Calculated properties

compound & space group & system & functional & remark & result & experiment \\
\hline
triclinic Hg$_{4}$S$_{2}$SeTe & P1, triclinic & Cm order with 54% unlike pairs & DFT-PBE & - & total energy with respect to the Cm configuration with 46% unlike-atom pairs -8.825 meV atom⁻¹ & - \\
orthorhombic NiSi & Pmmn, orthorhombic & +2.4% biaxial strain in the (001) plane & DFT-PBE & - & theoretical E$_{g}$ 0.00 eV & unstrained NiSi (Pnma): band gap = 0 eV (a metal, no gap) \\
HfSn3O8 & P2/m & +2.4% biaxial strain in the (001) plane & PET-MAD-S 1.6 (machine-learned potential) & - & strain energy 12.80 meV atom⁻¹; average in-plane normal stress (+ tensile, − compressive) 6.900 GPa & - \\
FeN & Fm-3m & - & DFT-PBE & not the ground state; doubtful & electronic density of states near the Fermi level (within about 0.2 eV) 1.309 states/eV per atom; Voigt–Reuss–Hill shear modulus 71.50 GPa; Young's modulus (Voigt–Reuss–Hill average) 165.9 GPa; C11 259.6 GPa; C12 -7.69 GPa; C44 45.76 GPa & - \\
TiSSe & - & sheet, on the lattice of MoSSe & DFT-r2SCAN & - & electronic density of states near the Fermi level (within about 0.2 eV) 0.310 states/eV per atom & - \\
TaMo & Cmmm & - & r2SCAN+D3(BJ)+SOC & - & cell volume per atom 16.5 Å3/atom & - \\
cubic Ag$_{2}$InMg & Fm$\bar{3}$m, cubic & -3% uniaxial strain along [111] & PET-MAD-S 1.6 (machine-learned potential) & - & cell volume per atom 18.5 Å3/atom & - \\
Ti8Si5Ge3 & Pm & +1% uniaxial strain along [010] & MACE-MPA-0 (machine-learned potential) & - & cell volume per atom 15.4 Å3/atom & - \\